Calculated properties

monoclinic ordered Hf0.5Ti0.5O2 (P21/m)
functional: GGA-PBEsol
remark: doubtful: it includes the strain energy of another functional's geometry
formation energy per atom: -3.2 eV/atom
measured: HfTiO4 (orthorhombic alpha-PbO2 type, disordered, Pbcn): formation enthalpy = -2034 kJ/mol (powder, 298 K, oxide-melt solution calorimetry with tabulated oxide enthalpies)

tetragonal Nb1 Ru4 Ta1 Ti2 (P4/mmm)
functional: GGA-PBE
formation energy per atom: -0.5 eV/atom

orthorhombic ordered Cd0.75Zn0.25O (Pmmm)
functional: MACE-MPA-0 (machine-learned potential)
formation energy per atom: -1.2 eV/atom

tetragonal ordered In0.75Ga0.25Te (I422)
functional: PET-MAD-S 1.6 (machine-learned potential)
formation energy per atom: -0.3 eV/atom

Ge3SiO8 (P2/m)
functional: optB88-vdW
remark: doubtful: it includes the strain energy of another functional's geometry
formation energy per atom: -1.9 eV/atom

Nb5VN6 (P-6)
functional: BLYP
formation energy per atom: -1.3 eV/atom

In5AlN6 (P31m)
functional: PBEsol+D3(BJ)
remark: doubtful: it includes the strain energy of another functional's geometry
formation energy per atom: -0.3 eV/atom

monoclinic ordered CdAs0.5P1.5 (C2)
functional: GGA-PBEsol
formation energy per atom: -0.1 eV/atom

orthorhombic Ba1 Si1 (Cmcm)
functional: SevenNet-0 (machine-learned potential)
formation energy per atom: -0.5 eV/atom
measured: formation enthalpy = -100.2 kJ/mol (powder, Knudsen effusion vapour pressures)

Ga6P3Sb2As (C2)
functional: r²SCAN
formation energy per atom: -0.4 eV/atom

Lu2Pt2BiSb (R3m)
functional: GGA-PBE
remark: doubtful: it includes the strain energy of another functional's geometry
formation energy per atom: -1.0 eV/atom

orthorhombic Al1 As1 Ga1 P1 (I212121)
functional: PET-MAD-S 1.6+D3(BJ) (machine-learned potential)
formation energy per atom: -0.6 eV/atom

orthorhombic Ag1 Cu2 Sn1 (Cmcm)
functional: r²SCAN
formation energy per atom: 0.1 eV/atom

monoclinic C2 Mo1 N4 Ta4 W1 (Cm)
functional: PET-MAD-S 1.6 (machine-learned potential)
formation energy per atom: -0.7 eV/atom

orthorhombic In2 Sb2 Se3 Te3 (Imm2)
functional: GGA-PBE
remark: doubtful: it includes the strain energy of another functional's geometry
formation energy per atom: -0.1 eV/atom

rhombohedral As1 Ga1 In1 P1 (R3m)
functional: GGA-PBEsol
formation energy per atom: -0.2 eV/atom

trigonal Cd2 Te3 Zn1 (P3m1)
functional: PET-MAD-S 1.6+D3(BJ) (machine-learned potential)
formation energy per atom: -0.5 eV/atom

orthorhombic B2 Co2 Fe1 Ni1 (Fmm2)
functional: GGA-PBEsol
formation energy per atom: -0.3 eV/atom

NaTlGa2Te4 (I422)
functional: PET-MAD-S 1.6 (machine-learned potential)
formation energy per atom: -0.6 eV/atom

triclinic As3 H5 O10 (P-1)
functional: rev-vdW-DF2
formation energy per atom: -1.1 eV/atom
measured: (As2O5)3(H2O)5 (phase not stated): formation enthalpy = -4248.4 kJ/mol (298 K)

monoclinic Cd1 Hg2 Mg3 Te8 Zn2 (C2)
functional: GGA-PBE
formation energy per atom: -0.5 eV/atom

monoclinic Hf1 Se4 V1 (C2/m)
functional: PET-OMat-S (machine-learned potential)
remark: doubtful: it includes the strain energy of another functional's geometry
formation energy per atom: -1.0 eV/atom

rock-salt LuSe
functional: PBE+D4
remark: doubtful: it includes the strain energy of another functional's geometry
formation energy per atom: -1.6 eV/atom

monoclinic Li1 Na1 Nb1 O6 Ta1 (C2)
functional: LDA
remark: doubtful: it includes the strain energy of another functional's geometry
formation energy per atom: -2.9 eV/atom

monoclinic S2 Se2 Ti1 Zr1 (Pm), nanosheet, 1 layer
functional: GGA-PBE
remark: doubtful: it includes the strain energy of another functional's geometry
formation energy per atom: -1.3 eV/atom

monoclinic As2 Ga1 In3 Sb2 (Pm)
functional: r2SCAN+D3(BJ)
remark: doubtful: it includes the strain energy of another functional's geometry
formation energy per atom: 0.0 eV/atom

monoclinic ordered Cs0.5Rb1.5Se3 (Cm)
functional: GGA-PBEsol
formation energy per atom: -0.8 eV/atom

WGeSi (I4mm)
functional: PET-OMat-S (machine-learned potential)
formation energy per atom: -0.1 eV/atom

Re3WS6Se2 (P3m1)
functional: SevenNet-0 (machine-learned potential)
remark: doubtful: it includes the strain energy of another functional's geometry
formation energy per atom: -0.4 eV/atom

trigonal Cl3 I3 Pb1 Ti1 (P3), nanosheet, 1 layer
functional: LDA
formation energy per atom: -1.3 eV/atom

trigonal ordered Ga0.75Al0.25N (P3m1)
functional: MACE-MPA-0 (machine-learned potential)
formation energy per atom: -0.8 eV/atom

tetragonal Ag1 Cu1 In2 Se4 (I-4)
functional: PET-OMAD-S (machine-learned potential)
formation energy per atom: -0.4 eV/atom